Simulation summary

[HSE06+D3] monoclinic InScCl6 (space group C2, no. 5): computed band gap = 4.91 eV
[LDA] orthorhombic IrCu4Al7 (space group Cmm2, no. 35), at p = 16 GPa: computed band gap = 0.00 eV
[WC] L12 PtNi3, +2% equibiaxial strain in (111): computed band gap = 0.00 eV
[HSE06+D3(BJ)] rhombohedral Al7PAs6 (space group R3m, no. 160), +2% equibiaxial strain in (0001): computed band gap = 2.00 eV
[r2SCAN+D3(BJ)] CsTe (space group P-62m), at 0.5 GPa: computed band gap = 0.85 eV
[HSE06] Mg4PdHg2 (space group R-3m): computed band gap = 0.00 eV
[r2SCAN] orthorhombic BaTiP2 (space group Cmcm, no. 63), cell parameters taken from BaTiAs2: computed band gap = 0.00 eV
[HSE06] rhombohedral NiSbSn (space group R-3m, no. 166), -1.5% equibiaxial strain in (0001): computed band gap = 0.00 eV
[rMS-RPBEl] trigonal PtAuAs2 (space group P-3m1, no. 164): computed band gap = 0.00 eV
[HSE06] scheelite LuVO4, -2.4% equibiaxial strain in (110): computed band gap = 3.99 eV [expt.: unstrained LuVO4 (I41/amd): band gap = 3.76 eV (optical absorption)]
[MVS] cubic TaGe (space group F-43m, no. 216): computed band gap = 0.00 eV
[LDA] tetragonal CaMgCoGa2 (space group P4/mmm, no. 123): computed band gap = 0.00 eV
[LDA+U] MgZnNa4Si2Se8 (space group Amm2), at 3 GPa: computed band gap = 1.16 eV
[GLLB-SC] AsS2 (space group C2/m): computed band gap = 1.70 eV
[MGGAC] orthorhombic Li2Ba2BiSb (space group Imma, no. 74), +2% equibiaxial strain in (001): computed band gap = 0.91 eV
[HSE06] orthorhombic TaPtSi (space group Pnma, no. 62), +1.5% biaxial strain parallel to (001), zero out-of-plane strain: computed band gap = 0.00 eV
[HSE06] orthorhombic SrTaNO2 (space group Pmc21, no. 26), +1% uniaxial deformation along [010]: computed band gap = 2.31 eV [expt.: unstrained SrTaNO2 (I4/mcm): band gap = 2.1 eV]
[r2SCAN+D3(BJ)] rhombohedral CIn4Cl6O (space group R3m, no. 160): computed band gap = 2.39 eV
[PBE0] CdGeO3 (space group R-3c): computed band gap = 3.56 eV
[HSE06] orthorhombic La2YBiO4Te2 (space group Amm2, no. 38): computed band gap = 1.71 eV
[r2SCAN] Ti3MnPd4 (space group P4/mmm), -2.4% biaxial strain in the (001) plane: computed band gap = 0.00 eV
[MS2] tetragonal Pb3Hg2S3Te2 (space group I-4m2, no. 119), cell parameters taken from Cd3Hg2S3Te2: computed band gap = 0.41 eV
[HSE06] Y4Au3Zn (space group P4/mmm), -2% biaxial strain in the (001) plane: computed band gap = 0.00 eV
[DD-PBE0] orthorhombic La3NbO7 (space group Cmcm, no. 63): computed band gap = 4.74 eV [expt.: La3NbO7 (phase not stated): band gap = 3.9 eV (powder)]
[HSE06] monoclinic AgZnAlSe3 (space group Cm, no. 8), ordered Cm structure with 57% unlike-atom pairs: computed band gap = 1.56 eV
[HSE06] trigonal NaLiZnTe2 (space group P3m1, no. 156): computed band gap = 1.77 eV
[rVV10] monoclinic C6H8N2O2 (space group P21/c, no. 14), at p = 1.5 GPa: computed band gap = 1.97 eV
[SCAN0] tetragonal Pb2SnSiP4 (space group I-4, no. 82): computed band gap = 1.08 eV
[GW (G0W0@r2SCAN)] orthorhombic Sr3ZnO4 (space group Amm2, no. 38), cell parameters taken from Ba3ZnO4: computed band gap = 3.00 eV
[r2SCANh] triclinic C12H12N2Te2 (space group P-1, no. 2) (remark: doubtful: the cell may not be fully relaxed): computed band gap = 2.11 eV
[PBEsol] tetragonal Eu3ScPt4 (space group P4/mmm, no. 123): computed band gap = 0.00 eV
[HSE06] ScBiO3 (space group Pm-3m): computed band gap = 1.74 eV